## VRh in Pmma, no. 51
r²SCAN results
remark: without LO-TO splitting
ω_max(Γ): 253 cm⁻¹

## Zn3In2O6 in R3m, no. 160, ε_biax = +3% in the (0001) plane, all other strains zero
HSE06 results
remark: without LO-TO splitting
ω_max(Γ): 617 cm⁻¹

## Ca2CdZnSe4 in Amm2, no. 38
PET-MAD-S 1.6 (machine-learned potential) results
remark: without LO-TO splitting
ω_max(Γ): 242 cm⁻¹

## TiRh2Ge2 in I4/mmm, +3% biaxial strain in the (001) plane, other dimensions held
PBEsol results
remark: without LO-TO splitting
ω_max(Γ): 314 cm⁻¹

## stannite Cu2CdSiTe4 in I-42m, -2% uniaxial strain along [100]
r²SCAN results
remark: without LO-TO splitting
ω_max(Γ): 353 cm⁻¹

## Zr2S in P63/mmc, no. 194, [0001] axis strained uniaxially by -1.5%
HSEsol results
remark: without LO-TO splitting
ω_max(Γ): 349 cm⁻¹

## YZrBi in I4/mmm, no. 139, using the ScZrBi cell parameters
PET-OMAD-S (machine-learned potential) results
remark: without LO-TO splitting
ω_max(Γ): 210 cm⁻¹

## Zn4SiGeO8 in F-43m, no. 216
PET-MAD-S 1.6 (machine-learned potential) results
remark: without LO-TO splitting
ω_max(Γ): 795 cm⁻¹

## NbCuNi6 in Cmmm, no. 65
r²SCAN results
remark: without LO-TO splitting
ω_max(Γ): 275 cm⁻¹

## Ag2BiGaO4 in P-3m1, no. 164
r²SCAN results
remark: without LO-TO splitting
ω_max(Γ): 635 cm⁻¹

## B2NP in Pmc21, no. 26
PBEsol results
remark: without LO-TO splitting
ω_max(Γ): 957 cm⁻¹

## B4PAsSb2 in Amm2, no. 38, (010) in-plane biaxial strain of +0.75%
r²SCAN results
remark: without LO-TO splitting
ω_max(Γ): 695 cm⁻¹

## KInO2 in P63/mmc, no. 194
optPBE-vdW results
remark: without LO-TO splitting
ω_max(Γ): 484 cm⁻¹

## CsKGa2Pb2 in P4mm, no. 99
PBEsol results
remark: without LO-TO splitting
ω_max(Γ): 147 cm⁻¹

## LiZn2GaS4 in I-42m, no. 121
HSE06 results
remark: without LO-TO splitting
ω_max(Γ): 386 cm⁻¹

## ilmenite-type MgGeO3 in R-3, -3% biaxial strain in the (10-10) plane
HSE06 results
remark: without LO-TO splitting
ω_max(Γ): 770 cm⁻¹
experiment: unstrained MgGeO3 (R-3): highest zone-centre phonon = 719 cm⁻¹ (powder, 293 K, Raman spectroscopy)

## Cu2AlBSe4 in I-4, no. 82, under uniaxial strain of +3% in the [001] direction, other dimensions fixed
HSEsol results
remark: without LO-TO splitting
ω_max(Γ): 562 cm⁻¹

## WCuNi2 in I-4m2, no. 119
MACE-MPA-0 (machine-learned potential) results
remark: without LO-TO splitting
ω_max(Γ): 231 cm⁻¹

## SbNbO4 in Cmc21, no. 36, (001) in-plane biaxial strain of -1.6%
PET-MAD-S 1.6+D3(BJ) (machine-learned potential) results
remark: without LO-TO splitting
ω_max(Γ): 882 cm⁻¹

## ScPdCuSn in F-43m
r²SCAN results
remark: without LO-TO splitting
ω_max(Γ): 218 cm⁻¹

## Sn2Si3 in Imm2, no. 44, at p = 1.5 GPa
PBEsol results
remark: without LO-TO splitting
ω_max(Γ): 448 cm⁻¹

## Cd8S6SeTe in R3m, no. 160
PET-OMat-S (machine-learned potential) results
remark: without LO-TO splitting
ω_max(Γ): 279 cm⁻¹

## V5Zn in Cmmm, no. 65
r²SCAN results
remark: without LO-TO splitting
ω_max(Γ): 308 cm⁻¹

## Nb2WAlC2 in P63mc, no. 186
PBEsol results
remark: without LO-TO splitting
ω_max(Γ): 696 cm⁻¹